First-principles data

## orthorhombic PdNiGeSi (010) in Pmc21, 11.8 Å thick layer
PBEsol results
mean distance to the nearest neighbour: 2.349 Å
distance between the film's outermost nuclei: 10.64 Å
shortest distance between two atoms: 2.281 Å

## Pb2CdHg3Se2Te4 in Cm
PBE0 results
remark: doubtful: it includes the strain energy of another functional's geometry
energy of mixing from PbCd2SeTe2 and PbHg2SeTe2 in the Cm structure: 4.021 meV/atom

## monoclinic gallium oxide (110), 9.0 Å thick layer
PBE results
ionization potential: 6.85 eV

## Ba2TiNbO6 in Cmmm, P substituting for O (next to 2 Ti), 1 in 18
SevenNet-0 (machine-learned potential) results
substitution energy: 5.55 eV

## orthorhombic lead iodide in Cmce, freestanding sheet, 2-layer
HSE06@PBE results
theoretical band gap: 3.07 eV
experiment: PbI2 (R-3m): band gap 2.98 eV (film, 1 layer, scanning tunnelling spectroscopy)

## rhombohedral ordered AlP0.5As0.5 (11-20) in R3m, 7.9 Å thick layer
r²SCAN results
remark: doubtful: it includes the strain energy of another functional's geometry
surface energy: 0.92 J/m²

## ferroelectric orthorhombic zirconia (010), 10.1 Å thick layer
LDA results
ionization potential: 7.17 eV

## rhombohedral RuCuAl4 (11-20) in R-3m, 6.2 Å thick layer
PBEsol results
work function: 4.41 eV

## trigonal HfSSe in P-3m1, freestanding sheet, 1L
PET-OMat-S+D3(BJ) (machine-learned potential) results
cleavage energy: 0.41 J/m²

## tetragonal ordered Hf0.5Zr0.5O2 (110) in I41/a, 3.6 Å thick layer
LDA results
theoretical band gap: 3.61 eV

## tetragonal ordered In0.8Al0.2P0.8Sb0.2 in I-4
MACE-MPA-0 (machine-learned potential) results
shear modulus (Hill average): 28.99 GPa
Young's modulus (Hill average): 76.10 GPa
elastic constant C11: 101.5 GPa
elastic constant C12: 47.59 GPa
elastic constant C13: 55.35 GPa
elastic constant C33: 89.15 GPa

## Na2CdPb in F-43m, (110) surface, 8.0 Å film
PBE results
work function: 3.03 eV